GGA-PBEsol gives VFe₄Co (P4/mmm) an average transport spin polarization P (phonon scattering only) of 44 %, a highest spin polarisation of the phonon-limited conductivity along any direction of 51 %, an abs(mean current spin polarization), e–ph scattering only of 44 % and a phonon-limited resistivity along the most conductive direction at 300 K of 11.43 micro-ohm cm.
r2SCAN meta-GGA predicts that a Sr₃Al₂Ge₄(001) slab (C2/m) has an E_vac − EF of 3.71 eV.
r2SCAN+rVV10 predicts that the (110) surface of Na2AsTe2 (P212121) has a γ_surf of 0.35 J m⁻².
r2SCAN meta-GGA gives FePt₂ (I4₁/amd) a hyperbolic bandwidth of 0.00 eV, a C* of 1, a L* colour parameter of 85, a colour coordinate a* of 0.00, a b* (yellowness/blueness) of 1 and a plasma energy (minimum over polarisation directions) of 3.60 eV.
r2SCAN meta-GGA gives SrMgPd (P2₁/c) a net magnetization of 0.00 Bohr magnetons per atom.
r2SCAN meta-GGA predicts that a low-temperature Mn₄Al₁₁(031) slab has a γ_surf of 1.54 J m⁻².
r2SCAN meta-GGA gives CuMg₂AlTe₄ (I4̄2m) a lattice thermal conductivity along the a axis at 300 K from the Boltzmann transport equation with r2SCAN of 7.26 W m-1 K-1, a r2SCAN lattice thermal conductivity κL in the b direction at 300 K from the phonon Boltzmann equation of 7.26 W m-1 K-1, a c-axis phonon thermal conductivity κph at T = 300 K (Boltzmann transport equation, r²SCAN meta-GGA) of 6.65 W m-1 K-1, a Λ at κ_cum/κL = 0.5 (r2SCAN phonon BTE, 300 K) of 140.1 nm, an isotopically pure average lattice thermal conductivity at 300 K (r2SCAN, BTE) of 7.23 W m-1 K-1 and a τ_4ph⁻¹/τ_tot⁻¹ for heat-carrying modes (r2SCAN-BTE, T = 300 K) of 18.0 %.
AMSET without the carriers' screening of phonons (r2SCAN's bands fitted to HSE06's, with spin-orbit coupling) predicts that Bi₂OF₄ (C2/c) has a ratio of POP to total scattering rate for holes in the pristine crystal at T = 600 K of 92 %, an AMSET peak σS² along the most favorable axis divided by σS² along the least favorable axis at equal p-type doping and 600 K of 5.1, a maximum p-type power factor along the best axis at 600 K from AMSET of 1.5 μW/(cm K²), a σ (p = 10¹⁹ cm⁻³, 600 K, AMSET) of 0.00 S/cm and a μp from AMSET at 600 K and 10¹⁹ holes/cm³ of 0.0 cm² V⁻¹ s⁻¹.
r2SCAN meta-GGA gives Th2IrAu (Fm-3m) an E_f of -0.65 eV atom⁻¹.
HSE06 hybrid DFT predicts that Ca₃Ga₂P₄ (C2/c) has a net magnetization of 0.00 Bohr magnetons per atom.
r2SCAN+rVV10 gives HgSn₂Bi₂ (I4/mmm) a principal plasma energy ratio ħω_p,mid/ħω_p,max of 1, an α_sol (flat surface) of 52 %, a visible light transmission (VLT) at 10 nm film thickness of 22 %, a plasmonic FOM (−Re ε/Im ε) at 633 nm of 0.00, a R at 633 nm of 46 % and a 633 nm reflectivity contrast between light polarizations of 12 points.
r2SCAN meta-GGA predicts that a Re₂C(202̄3) slab (P6₃/mmc) has an E_vac − EF of 4.95 eV.
r2SCAN, without spin-orbit coupling, averaged at 300 K, over all directions gives Ruddlesden-Popper Ba₂ZrO₄ (I4/mmm) a direction-averaged hole mass of 1.98 m_0.
r2SCAN+rVV10 predicts that PtGeTe (P2₁3) has a density of 10.64 g cm⁻³, an E_hull (compound itself excluded from the hull) of 24 meV atom⁻¹ and a cohesive energy of 4.71 eV atom⁻¹.
r2SCAN, at 300 K with vibrations gives Mn₆Ga₂C (Fm3̄m) an equilibrium volume at 300 K (r2SCAN + phonons) of 13.23 Å3/atom.
r2SCAN meta-GGA gives CuV2Te4 (Pm) a principal plasma energy ratio ħω_p,mid/ħω_p,max of 0.81, an α_sol (flat surface) of 61 %, a visible light transmission (VLT) at 10 nm film thickness of 41 %, a plasmonic FOM (−Re ε/Im ε) at 633 nm of 0.00, a R at 633 nm of 37 % and a 633 nm reflectivity contrast between light polarizations of 7 points.
derived from displacements and Berry phases for the dielectric response (r2SCAN+U) gives monoclinic double perovskite Lu₂NiMnO₆ an average frequency ω_avg of the polar lattice vibrations of 238 cm-1.
r2SCAN meta-GGA predicts that Ruddlesden–Popper Na₂Gd₂Ti₃O₁₀ has a density of 5.40 g cm⁻³, an E_hull (compound itself excluded from the hull) of 77 meV atom⁻¹ and a cohesive energy of 6.31 eV atom⁻¹.
r2SCAN meta-GGA gives Pd6Ag5Ga (Immm) an electrical resistivity of a square nanowire 8 nm wide at 300 K (r2SCAN, with any SOC correction) of 22.4 micro-ohm cm, a r2SCAN Drude scattering time τ of electrons at 300 K, including any SOC correction of 47.1 fs, a phonon-limited resistivity at 77 K from the Ziman formula (r2SCAN, including any spin-orbit correction) of 0.66 micro-ohm cm, an unscreened free-carrier plasma energy (r2SCAN meta-GGA, any SOC correction included) of 5.45 eV, a temperature coefficient of the phonon-limited resistivity at 300 K (r2SCAN, with any spin-orbit correction) of 0.351 % per K and a ρ_max/ρ_min over directions (r2SCAN, SOC-corrected where applicable) of 1.09.
the Bethe-Salpeter equation for an X-ray absorption spectrum (on r2SCAN's bands) predicts that RbBS₂ (R3̄c) (remark: at one of S's 2 sites) has a Bethe–Salpeter S 1s photoabsorption cross section at the lowest-energy peak of 0.13 Mb.
G0W0@r2SCAN predicts that TaNb₂Au (Cmmm) has an excited-electron lifetime at 2 eV from one-shot GW of 7.8 fs, a G0W0 electron inelastic mean free path at 2 eV of 4.8 nm, a G0W0 electron inelastic mean free path at 5 eV of 0.8 nm, a hot-hole lifetime at 2 eV (G0W0) of 4.0 fs and an inelastic mean free path (IMFP) of 2 eV holes from G₀W₀ of 1.5 nm.
Boltzmann equation in r2SCAN predicts that InCr(BO₃)₂ (R3̄) has a coherence fraction κC/(κP + κC) at 300 K from r2SCAN BTE calculations of 1.17 % and a mean ratio of phonon line width to phonon frequency at 300 K (DFT-BTE, r2SCAN) of 0.72 %.
r2SCAN+rVV10 predicts that SrSeO₄ (strontium selenate) (I4₁/a) has a cell volume per atom of 13.7 Å3/atom. Experimentally, SrSeO4 (P21/c) has a volume of 14.52 Å³/atom (diffraction).
r2SCAN meta-GGA predicts that AgFeV2O7 (P-1) has a site magnetic moment (max.) of 3.85 μB, a volume magnetization μ0M of 0.00 T and a magnetic energy difference ΔE = E_other − EFM (lowest-energy other order) of -12 meV per magnetic atom.
anisotropic Eliashberg theory in r2SCAN predicts that ZrTi₃N₄ (R3̄m) has a superconducting transition temperature from anisotropic Eliashberg theory with the r2SCAN functional of 12.3 K.
r2SCAN meta-GGA gives Sr4Zn3Ge (Amm2) a theoretical bandgap energy of 0.00 eV.
r2SCAN meta-GGA gives an Y₅ZnTe₄(001) slab (I4/m) an E_vac − EF of 3.22 eV.
r2SCAN+rVV10 gives YSc₃O₆ (P2₁/m) a net magnetization of 0.00 Bohr magnetons per atom.
Boltzmann equation in r2SCAN+rVV10 gives AgCd₂GaTe₄ (I4̄2m) a coherence fraction κC/(κP + κC) at 300 K from r2SCAN BTE calculations of 4.00 %, a r2SCAN Boltzmann-transport lattice thermal conductivity anisotropy (highest/lowest direction) at 300 K of 1.03, a lowest directional κL at 300 K (r2SCAN, phonon BTE) of 2.04 W m-1 K-1, a mean ratio of phonon line width to phonon frequency at 300 K (DFT-BTE, r2SCAN) of 3.00 %, a r2SCAN BTE lattice thermal conductivity at 300 K, averaged over x, y and z of 2.06 W m-1 K-1 and a mean phonon thermal conductivity κph at 300 K and 20 nm grain size calculated using r2SCAN with van der Waals corrections of 0.708 W m-1 K-1.
r2SCAN meta-GGA predicts that CuBC₄N₄ (copper(I) tetracyanoborate) (P4̄3m) has an electronic part of the relative permittivity at the r²SCAN level of 3.14.
r2SCAN meta-GGA gives δ-aluminium oxyhydroxide (Pmn2₁) an elastic shear modulus of 147 GPa and a tensile modulus of 344 GPa. Experimentally, AlO(OH) (Pmn21) has a shear modulus of 145.2 GPa (single crystal, Brillouin scattering).
r2SCAN+rVV10 gives B20 manganese monosilicide a site magnetic moment (max.) of 2.18 μB, a volume magnetization μ0M of 1.00 T, an absolute value of the spin polarization at EF of 68 % and a magnetic energy difference ΔE = E_other − EFM (lowest-energy other order) of 59 meV per magnetic atom. As measured, MnSi (P213) has an ordered moment of 0.4 μB (cubic B20, for Mn, helimagnetic ordered state) and a saturation magnetisation of 0.205 T (B20, bulk).